Calculated properties

Within optPBE-vdW, hexagonal Y-Fe-Co compound Y2FeCo3 (space group P6_3/mmc) is found to have a calculated E_gap of 0.0 eV.
the orthorhombic Ba-Zn compound BaZn2(110) surface (space group Imma) (thickness t = 10.5 Å) was studied in HSE06 hybrid DFT (remark: doubtful: it includes the strain energy of another functional's geometry), where its specific surface energy equals 0.6 J/m².
Ta4W5 (space group I4/mmm) was studied in r2SCAN meta-GGA, where its a equals 9.676 Å, its c equals 3.210 Å, its density equals 18.16 g/cm³, its mean NN distance equals 2.758 Å and its shortest interatomic contact equals 2.755 Å.
Within GGA-PBEsol, tetragonal ZrTaSi (zirconium tantalum silicide) (space group I4/mmm) is found to have a frequency of the lowest Γ-point optical mode (negative values denote imaginary frequencies) of 137.5 1/cm.
The (0001) surface of rhombohedral polonium (Po) (space group R-3m) (thickness t = 12.6 Å) was studied in r2SCAN meta-GGA (remark: doubtful), where its specific surface energy equals 0.5 J/m².
Within MGGAC, the monoclinic IrK2Cl2Br4(110) surface (space group C2/m) (thickness t = 11.5 Å) is found to have a magnetic moment per atom of 0.1 μB/atom.
Within WC, the (100) surface of orthorhombic W3MoC4 (tungsten molybdenum carbide) (space group Imm2) (thickness t = 5.8 Å) is found to have a DOS near EF (about ±0.2 eV) of 0.572 states/eV per atom.
Within BEEF-vdW, V_Se^{×} (site 2 of 5) in monoclinic Pb7SSe5Te (space group Cm) (42-atom cell, μi = μi(pure element)) (remark: doubtful: it includes the strain energy of another functional's geometry) is found to have a defect formation enthalpy ΔHf of 2.2 eV.
tetragonal niobium(III) nitride (NbN) (space group I4_1md) was studied in r2SCAN meta-GGA, where its atomic volume equals 11 Å^3/atom. In experiments on NbN (Fm-3m), the volume is 10.47 Å³/atom (diffraction).
Within HSE06 hybrid DFT, As substituting for Se in Li3TaSSe3 (space group R3m) (1 in 12) is found to have an a of 8.764 Å, a c of 10.93 Å, a ⟨d⟩ from the doped site to its 4 NNs of 2.712 Å and a ΔV_atom/V_atom of 0.301 %.
Within rev-vdW-DF2, monoclinic InGa2S4 (indium gallium sulfide) (space group Pm) is found to have a density of 4.429 g/cm³, a mean NN distance of 2.417 Å, an a of 6.484 Å, a lattice parameter b of 3.641 Å, a c of 12.28 Å and a ∠(a, c) of the conventional cell of 98.46 deg.
Within HSE06 hybrid DFT, trigonal V2Zr4C3N3 (space group P3m1) is found to have a largest on-site spin moment of 2.003 μ_B.
Within GGA-PBEsol, the (100) surface of tetragonal actinium oxychloride (AcOCl) (space group P4/nmm) (thickness t = 8.4 Å) is found to have a specific surface energy of 0.7 J/m².
Within TPSS, the monoclinic IrPTe(001) surface (space group P2_1/c) (thickness t = 6.0 Å) is found to have a vacuum work function of 4.7 eV.
Within DFT-LDA, a 2D sheet of tetragonal Nb3Te2 (niobium telluride) (space group I4/mmm) (1 monolayer) is found to have a calculated E_gap of 0.0 eV.
Within DFT-LDA, Al_In^{×} (site 1 of 3) in rhombohedral In5AlAs6 (indium aluminum arsenide) (space group R3) (24-atom cell, μi = μi(pure element)) (remark: doubtful: it includes the strain energy of another functional's geometry) is found to have a defect formation enthalpy ΔHf of -0.4 eV.
tetragonal La2Mn3RhP4 (lanthanum manganese rhodium phosphide) (space group P-4m2) was studied in GGA-PBEsol, where its DOS near EF (about ±0.4 eV) equals 0.740 states/eV per atom.
Within rVV10, monoclinic Ga3InTe2S2 (space group Cm) is found to have an atomic volume of 28 Å^3/atom.
In_i^{×} in hexagonal InAlS3 (indium aluminum sulfide) (space group P6_3/mmc) (30-atom supercell) was studied in r2SCAN meta-GGA (remark: doubtful), where its total spin magnetic moment of the cell equals 0.000 μ_B and its largest on-site spin moment equals 0.000 μ_B.
Within HSEsol+SOC, the (11-20) surface of SrTa2O6 (space group P-31m) (10.6 Å film) is found to have a calculated E_gap of 5.8 eV. In the lab, bulk SrTa2O6 (Pnma) shows a band gap of 4.4 eV (powder, diffuse-reflection absorption spectroscopy).
Within r2SCAN meta-GGA, the (001) surface of monoclinic nickel metasilicate (NiSiO3) (space group C2/c) (thickness t = 9.7 Å) (remark: doubtful: the cells may differ in a second way, such as a distortion that only some of them made, so their differences needn't come from the stated change) is found to have an IP of 6.5 eV.
V_Sc^{×} (next to 5 As and 1 Se) in tetragonal Sc5As4Se (space group I4/m) (30-atom supercell) was studied in HISS, where its DOS near EF (about ±0.4 eV) equals 0.052 states/eV per atom.
Within GGA-PBEsol, a neutral Ge vacancy (site 7 of 12) in SnGe12Si (space group R3m) (42-atom cell, from the pure elements) (remark: doubtful: it relaxed to a cell whose proportions differ from the given one's by over 8%) is found to have a defect formation enthalpy ΔHf of 2.3 eV.
Within HSE12s, P_B in orthorhombic LaOs2B2 (lanthanum osmium boride) (space group Fddd) (sublattice concentration 1/12) is found to have a DOS near EF (about ±0.4 eV) of 0.253 states/eV per atom.
Within rev-vdW-DF2, orthorhombic Y3In2N5 (yttrium indium nitride) (space group Immm) (remark: doubtful: it includes the strain energy of another functional's geometry) is found to have an E_form of -1.1 eV per atom.
Within GGA-PBEsol, Cu2GeS2Te (space group Imm2) (remark: without LO-TO splitting) is found to have a top zone-centre optical mode of 362 1/cm.
Within GGA-PBEsol, rhombohedral Y4C2Te (space group R-3m) is found to have a frequency of the lowest Γ-point optical mode (negative values denote imaginary frequencies) of 43.77 1/cm.
the hexagonal Ni3Ti3GeSi2(10-10) surface (space group P-62m) (thickness t = 5.3 Å) was studied in DFT-LDA, where its DOS near EF (about ±0.2 eV) equals 1.176 states/eV per atom.
Within r2SCAN+D3(BJ), V_N^{×} (site 9 of 9) in triclinic BiN9 (bismuth nitride) (space group P-1) (40-atom supercell) is found to have a mean radial shift ⟨Δr⟩ of the defect's first neighbours (negative if inward) of -0.724 Å and a maximum displacement of a host atom from its unrelaxed position of 0.876 Å.
Within r2SCAN+D3(BJ), Vac_O^{×} (next to 2 Ti and 1 V) in monoclinic Ti2VO5 (titanium vanadium oxide) (space group C2/c) (32-atom cell, μi = μi(pure element)) (remark: doubtful: it includes the strain energy of another functional's geometry) is found to have a defect formation enthalpy ΔHf of 6.4 eV.
Within HSE06 hybrid DFT, the (110) surface of Sc4PdAg3 (space group P4/mmm) (9.4 Å film) (remark: doubtful: it includes the strain energy of another functional's geometry) is found to have a specific surface energy of 1.2 J/m².
Within HSE06 hybrid DFT, Ga substituting for Co (next to 4 Co, 4 Pd and 4 Pt) in Co4Pt3Pd (space group P4/mmm) (25% Ga) (remark: doubtful: the cell isn't fully relaxed) is found to have a DOS near EF (about ±0.4 eV) of 0.389 states/eV per atom, an electron spin polarization in an energy window around EF of -49.76 %, a total spin magnetic moment of the cell of 7.84 μ_B and a largest on-site spin moment of 2.470 μ_B.